Simulation summary

SevenNet-0+D3(BJ) (machine-learned potential) run on ScSiTe3 [R-3] finished: atomic volume = 28.2 A^3/atom
MS-PBEl run on PtSbSe [Pmn2₁] finished: atomic volume = 22.3 A^3/atom
DFT-PBEsol run on Ge₄SeTe₃ [Pm] finished: atomic volume = 25.2 A^3/atom
DFT (r2SCAN) run on Sn₇Ge₆Si [R3m] finished: atomic volume = 28.6 A^3/atom
r2SCAN+D3(BJ) run on C₁₂H₄F₄Cl₂Se₂ [P1̄], ε_[010] = -1.5%, uniaxial finished: atomic volume = 13.3 A^3/atom
DFT (r2SCAN) run on Ag₄Cu₄Co [I4/mmm] (remark: not the ground state) finished: atomic volume = 14.2 A^3/atom
BLYP run on CuRhLa₂B₂N₂ [P4̄m2] finished: atomic volume = 14.6 A^3/atom
PET-OMAD-S+D3(BJ) (machine-learned potential) run on elemental sulfur [P2₁/c], ε_[001] = -3.6%, uniaxial finished: atomic volume = 21.6 A^3/atom; vs measured: unstrained S (Fddd): volume = 26.15 Å³/atom (293 K, diffraction)
PBE0 run on AlIn₃Sb₂As₂ [P3m1] finished: atomic volume = 30.1 A^3/atom
DFT (r2SCAN) run on Fe₉O₁₀ [P1̄] (remark: not the ground state) finished: atomic volume = 10.0 A^3/atom
DFT (r2SCAN) run on GaZnY [Imm2] finished: atomic volume = 20.0 A^3/atom
DFT (r2SCAN) run on CoPt3Ni2Si3 [Imm2] finished: atomic volume = 13.4 A^3/atom
hybrid DFT (HSE06) run on MgCaSr₂Cl₈ [Cmmm], -1% equibiaxial strain in (100) finished: atomic volume = 28.9 A^3/atom
DFT (r2SCAN) run on Zn5In2S8 [I-4m2], +0.8% uniaxial strain along [110] finished: atomic volume = 21.6 A^3/atom
r2SCAN+rVV10 run on Pt₂MoSe₅Te [Cm] finished: atomic volume = 23.2 A^3/atom
DFT-PBEsol run on LiNbO3-type ZnPbO3 [R3c] finished: atomic volume = 12.2 A^3/atom
HSE06+D3 run on Bi4Se3Te3 [R3m], +1.6% uniaxial strain along [11-20] finished: atomic volume = 31.8 A^3/atom
rev-vdW-DF2 run on Ga₄BN₄As [R3m], under 1 GPa finished: atomic volume = 12.6 A^3/atom
PBEsol+U run on LaCe2SnO [P4/mmm] finished: atomic volume = 23.1 A^3/atom
DFT-PBEsol run on ScZrTaO6 [P-31c] finished: atomic volume = 12.1 A^3/atom
PET-OMAD-S (machine-learned potential) run on Mg2Zn4S5Te [P3] finished: atomic volume = 21.6 A^3/atom
DFT (r2SCAN) run on Ga₂In₅PSb₆ [R3m] finished: atomic volume = 32.0 A^3/atom
rSCAN run on Zn₃CdO₄ [P4̄m2] finished: atomic volume = 12.8 A^3/atom
PET-MAD-S 1.6 (machine-learned potential) run on Sn₄Ge₄SeSTe₆ [P1̄], +1.2% equibiaxial strain in (001) finished: atomic volume = 28.7 A^3/atom
rSCAN run on ZnLiNaS₂ [P3m1], +0.75% equibiaxial strain in (0001) finished: atomic volume = 18.3 A^3/atom
HSE06+D3 run on InGaS3 [R3m] finished: atomic volume = 20.7 A^3/atom
r2SCAN+D3(BJ)-ATM run on C₃H₆Cl₆Si₃ [P1̄] finished: atomic volume = 17.0 A^3/atom; vs measured: volume = 17.37 Å³/atom (293 K, diffraction)
DFT-PBEsol run on GaNiMg₂O₆ [R3], +0.5% equibiaxial strain in (0001) finished: atomic volume = 9.6 A^3/atom
DFT-PBEsol run on In₂Ru₂Mg₃ [R3̄m] finished: atomic volume = 17.8 A^3/atom
DFT-PBEsol run on C15 Cr₂Nb, ε_[110] = +2%, uniaxial finished: atomic volume = 13.6 A^3/atom; vs measured: unstrained Cr2Nb (Fd-3m): volume = 14.13 Å³/atom (diffraction)
PET-OMat-S (machine-learned potential) run on Ni₂AgIO₆ [R3], +2% equibiaxial strain in (0001) (remark: not the ground state) finished: atomic volume = 12.2 A^3/atom
DFT-PBEsol run on Mo₅Nb₂ [C2/m], +1.5% equibiaxial strain in (001) finished: atomic volume = 16.2 A^3/atom